PET-OMAD-S (machine-learned potential) run on MoRu3Ge2 (P4/mmm) finished: Voigt–Reuss–Hill shear modulus = 113.0 GPa, E_VRH = 294.2 GPa, C11 = 418.2 GPa, C12 = 136.9 GPa, C13 = 187.5 GPa, C33 = 372.6 GPa
DFT-PBEsol run on rock salt NaF finished: Voigt–Reuss–Hill shear modulus = 31.49 GPa, E_VRH = 77.74 GPa, C11 = 102.8 GPa, C12 = 21.77 GPa, C44 = 26.59 GPa [expt.: shear modulus 30.7 GPa, Young's modulus 77 GPa (polycrystal, 298 K), C11 97 GPa (295 K), C12 24.3 GPa (villiaumite, single crystal, 298 K), C44 28.22 GPa]
PET-OMat-S (machine-learned potential) run on GaZnScMg (Pmmm) finished: Voigt–Reuss–Hill shear modulus = 42.54 GPa, E_VRH = 104.7 GPa, isotropic Poisson ratio (VRH) = 0.230, vL (polycrystal) = 5.137 km s⁻¹, aggregate shear-wave velocity VS = 3.042 km s⁻¹, Debye temperature from elastic constants = 379.6 K
DFT-PBEsol run on Ca4MgZnO6 (C2/m) finished: Voigt–Reuss–Hill shear modulus = 65.52 GPa, E_VRH = 168.1 GPa, max. Γ phonon freq. (computed cell) = 529.9 cm^-1, mixing enthalpy with respect to P-3m1 Ca2ZnO3 and P-3m1 Ca2MgO3 = 0.045 meV per atom, isotropic Poisson ratio (VRH) = 0.283, vL (polycrystal) = 7.397 km s⁻¹
PET-OMAD-S (machine-learned potential) run on AgPtY2 (Fm-3m) finished: Voigt–Reuss–Hill shear modulus = 36.28 GPa, E_VRH = 96.88 GPa, C11 = 138.1 GPa, C12 = 78.06 GPa, C44 = 41.19 GPa, isotropic Poisson ratio (VRH) = 0.335
PET-OMAD-S (machine-learned potential) run on SnSr2Te3 (Immm) finished: Voigt–Reuss–Hill shear modulus = 21.67 GPa, E_VRH = 54.46 GPa, isotropic Poisson ratio (VRH) = 0.257, vL (polycrystal) = 3.496 km s⁻¹, aggregate shear-wave velocity VS = 2.000 km s⁻¹, Debye temperature from elastic constants = 203.1 K
DFT-PBEsol run on BN (F-43m) finished: Voigt–Reuss–Hill shear modulus = 388.5 GPa, E_VRH = 873.3 GPa, C11 = 792.8 GPa, C12 = 184.2 GPa, C44 = 457.4 GPa, isotropic Poisson ratio (VRH) = 0.124 [expt.: shear modulus 410 GPa (zincblende, ceramic, resonance ultrasound spectroscopy with micromechanics correction), Young's modulus 850 GPa (cubic, polycrystal, bulk, 100 nm indent depth, nanoindentation), C11 820 GPa, C12 190 GPa (cubic, 298 K), C44 480 GPa (cubic), Poisson's ratio 0.121 (cubic, 298 K, isotropic aggregate average from single-crystal elastic constants)]
SevenNet-l3i5 (machine-learned potential) run on SnGaBa2 (Amm2) finished: Voigt–Reuss–Hill shear modulus = 8.47 GPa, E_VRH = 22.45 GPa, isotropic Poisson ratio (VRH) = 0.325, vL (polycrystal) = 2.561 km s⁻¹, aggregate shear-wave velocity VS = 1.304 km s⁻¹, Debye temperature from elastic constants = 128.7 K
MACE-MPA-0+D3(BJ) (machine-learned potential) run on Pb6SiO8 (F-43m) finished: Voigt–Reuss–Hill shear modulus = 18.99 GPa, E_VRH = 48.44 GPa, C11 = 54.03 GPa, C12 = 26.97 GPa, C44 = 23.83 GPa, max. Γ phonon freq. (computed cell) = 810.9 cm^-1
DFT (r2SCAN) run on PbBePAs (I2_12_12_1) finished: Voigt–Reuss–Hill shear modulus = 42.45 GPa, E_VRH = 104.7 GPa, isotropic Poisson ratio (VRH) = 0.233, vL (polycrystal) = 4.490 km s⁻¹, aggregate shear-wave velocity VS = 2.649 km s⁻¹, Debye temperature from elastic constants = 311.4 K
hybrid DFT (HSE06) run on Ir3Ti2La (P4/mmm) finished: Voigt–Reuss–Hill shear modulus = 95.59 GPa, E_VRH = 244.6 GPa, C11 = 308.1 GPa, C12 = 100.7 GPa, C13 = 121.8 GPa, C33 = 371.4 GPa
MACE-MPA-0 (machine-learned potential) run on CdCu2SiS2Se2 (C2) finished: Voigt–Reuss–Hill shear modulus = 23.06 GPa, E_VRH = 61.54 GPa, isotropic Poisson ratio (VRH) = 0.334, vL (polycrystal) = 4.416 km s⁻¹, aggregate shear-wave velocity VS = 2.204 km s⁻¹, Debye temperature from elastic constants = 265.1 K
PET-OMat-S (machine-learned potential) run on Au4Zr (I4/m) finished: Voigt–Reuss–Hill shear modulus = 37.12 GPa, E_VRH = 102.4 GPa, C11 = 172.9 GPa, C12 = 125.1 GPa, C13 = 125.8 GPa, C33 = 176.3 GPa
SevenNet-l3i5 (machine-learned potential) run on YMo2Si2C (P4/mmm) finished: Voigt–Reuss–Hill shear modulus = 63.67 GPa, E_VRH = 171.5 GPa, C11 = 332.1 GPa, C12 = 113.2 GPa, C13 = 129.8 GPa, C33 = 272.7 GPa
PET-MAD-S 1.6 (machine-learned potential) run on Ga3In3Sc2N8 (P3m1) finished: Voigt–Reuss–Hill shear modulus = 62.79 GPa, E_VRH = 165.7 GPa, C11 = 243.1 GPa, C12 = 110.6 GPa, C13 = 105.4 GPa, C33 = 250.7 GPa
rVV10 run on LiH3S2 (C2/m) finished: Voigt–Reuss–Hill shear modulus = 3.90 GPa, E_VRH = 10.65 GPa, max. Γ phonon freq. (computed cell) = 2550 cm^-1, isotropic Poisson ratio (VRH) = 0.366